First-principles data

* TiSnPtS₆ (space group P3m1): MS0 (remark: doubtful: it includes the strain energy of another functional's geometry) formation energy -0.73 eV/atom
* NaFeO₆I (space group P312), at 5 GPa: PET-OMat-S (machine-learned potential) atomic volume 12.3 Å3/atom
* Na₂Hg₂CaBi₂ (space group R-3m): DFT-r2SCAN atomic volume 30.0 Å3/atom
* UAsTe (space group P4/nmm), +4.5% biaxial strain in the (001) plane, other dimensions held: DFT-PBEsol mean density of states in a window of roughly ±0.2 eV centred on EF 2.991 states/eV per atom, spin polarisation of the electronic states near the Fermi level 90.48 %, largest single-site spin moment (m_max) 2.112 Bohr magnetons, E_strain 55.33 meV/atom, mean in-plane stress σ∥ (positive = tensile) 7.246 GPa [observed: unstrained UAsTe (I4/mmm): ordered moment = 1.59 μB (for U, at liquid helium temperature, by neutron diffraction)]